Calculated properties

We ran MACE-MPA-0 (machine-learned potential) on MnFeCo6 (space group #123) (at a pressure of 3 GPa) and found that its cell volume per atom is 11 Å^3/atom.
When ordered MgS0.8Se0.2 (space group #139) is calculated with DFT-LDA, the cell volume per atom is 17 Å^3/atom.
When CoCuInSb (space group #31) ((001) plane strained biaxially by -1.2%) is calculated with optB88-vdW, the electronic DOS in a window of about ±0.2 eV centered on the Fermi energy is 0.647 states/eV per atom.
Experimentally, Li2Si2O5 (Ccc2) has a formation enthalpy of -2560 kJ/mol (powder, 298.15 K, hydrofluoric acid solution calorimetry). When Li2Si2O5 (space group Ccc2) is calculated with r2SCAN meta-GGA (remark: doubtful: it includes the strain energy of another functional's geometry), the E_form is -2.9 eV per atom.
When Ti2WAl5 (space group #25) (biaxially strained by +2% in the (001) plane, cell otherwise fixed) is calculated with PET-OMat-S (machine-learned potential), the E(ε) − E(0) is 10.09 meV atom⁻¹ and the average of the two in-plane principal stresses (tension taken as positive) is 4.913 GPa.
When a sheet of TiBr2 (-1.2% uniaxial strain along a shortest lattice vector) is calculated with SevenNet-0 (machine-learned potential), the E(ε) − E(0) is 0.659 meV atom⁻¹ and the in-plane uniaxial stress (+ tensile, − compressive) is -0.487 N/m.
We ran SevenNet-l3i5 (machine-learned potential) on Na2TaNbO6 (space group #6) (remark: without LO-TO splitting) and found that its highest Γ-point phonon frequency is 852 cm-1.
When monoclinic InSe ((001) plane strained biaxially by +2.4%) is calculated with r2SCAN+rVV10, the lowest optical-branch frequency at the BZ center (negative for an imaginary mode) is 56.37 cm-1.
We ran GGA-PBEsol on MgCoO2 (space group #156) (remark: not the ground state) and found that its lowest optical-branch frequency at the BZ center (negative for an imaginary mode) is 119.1 cm-1.
When unstrained InGaO3 (β-Ga2O3 type, C2/m) is measured, the band gap is 3.3 eV (approximate). We ran GGA-PBE on InGaO3 (space group R-3) (+1.2% biaxial strain in the (0001) plane) and found that its calculated direct gap Eg,dir is 1.543 eV.
We ran GGA-PBE on NaLaTi2O6 (space group #44) and found that its E_form is -3.0 eV per atom.
When InBAlN3 (space group #4) (uniaxially strained by -3.6% along [010], zero transverse strain) is calculated with GGA-PBEsol, the calculated electronic band gap is 2.3 eV.
When an atomically thin sheet of In5GaS6 is calculated with r2SCAN+rVV10 (remark: doubtful), the CBM depth below vacuum is 4.3 eV.
As measured, Ta2O5 (Pmmm) has a volume of 12.73 Å³/atom (diffraction). When Ta2O5 (space group I4/mmm) is calculated with GGA-PBE, the cell volume per atom is 19 Å^3/atom.
We ran DFT-LDA on an atomically thin sheet of ordered W0.5Mo0.5Se2 (fixed WMoS4 cell) and found that its CBM depth below vacuum is 4.0 eV.
When MoSeTe (space group P63mc) is calculated with PBE+D2 (remark: doubtful: it includes the strain energy of another functional's geometry), the relative energy vs. P-6m2 ordering is -6.447 meV atom⁻¹.